Computed values

AgSn (P63/mmc) / WC / atomic volume: 22.5 Å³ per atom
O4SbTa (Cmmm) / MACE-MPA-0+D3(BJ) (machine-learned potential) / atomic volume: 13.8 Å³ per atom; vs lab value: O4SbTa (Pnna): volume = 13.37 Å³/atom (diffraction)
Heusler FeRu2Sn, -2.4% biaxial strain parallel to (001) / SevenNet-l3i5 (machine-learned potential) / atomic volume: 14.7 Å³ per atom; vs lab value: unstrained FeRu2Sn (Fm-3m): volume = 14.91 Å³/atom (diffraction)
B1 FLi, -0.5% axial strain in the [001] direction / PBEsol+D3 / atomic volume: 7.8 Å³ per atom; vs lab value: unstrained FLi (Fm-3m): volume = 8.17 Å³/atom (diffraction)
AlCuTi2 (Cmmm) / optB88-vdW / atomic volume: 15.3 Å³ per atom
Au2N3PRb2Ti2 (Fmm2) / DFT (PBEsol) / atomic volume: 23.6 Å³ per atom
SSeZn2 (P3m1), +2.25% biaxial strain parallel to (0001) / DFT (LDA) / atomic volume: 20.8 Å³ per atom
BiLi2NbO6 (R3) / DFT (PBE) / atomic volume: 11.4 Å³ per atom
IrO4Pt (Pmmm), -0.5% biaxial strain parallel to (001) / DFT (PBE) / atomic volume: 11.1 Å³ per atom
InSbTe2 (I4/mcm) / DFT (PBEsol) / atomic volume: 30.0 Å³ per atom
CsLiMoSe4 (F-43m) / RPBE / atomic volume: 51.5 Å³ per atom
Ba2GeSi3 (Imm2), +3% axial strain in the [010] direction / DFT (PBEsol) / atomic volume: 25.8 Å³ per atom
HAlO2 (Pnnm) / MACE-MPA-0+D3(BJ) (machine-learned potential) / atomic volume: 7.0 Å³ per atom; vs lab value: HAlO2 (Pnma): volume = 7.38 Å³/atom (diffraction)
Ba3Pb3S16V4 (C2/m) / DFT (PBE) / atomic volume: 26.8 Å³ per atom
BiLiO6Ti2 (P4/mmm) / MACE-MPA-0 (machine-learned potential) / atomic volume: 11.8 Å³ per atom
ω-Nb (P6/mmm) / DFT (r2SCAN) / atomic volume: 18.4 Å³ per atom; vs lab value: Nb (Im-3m): volume = 17.98 Å³/atom (diffraction)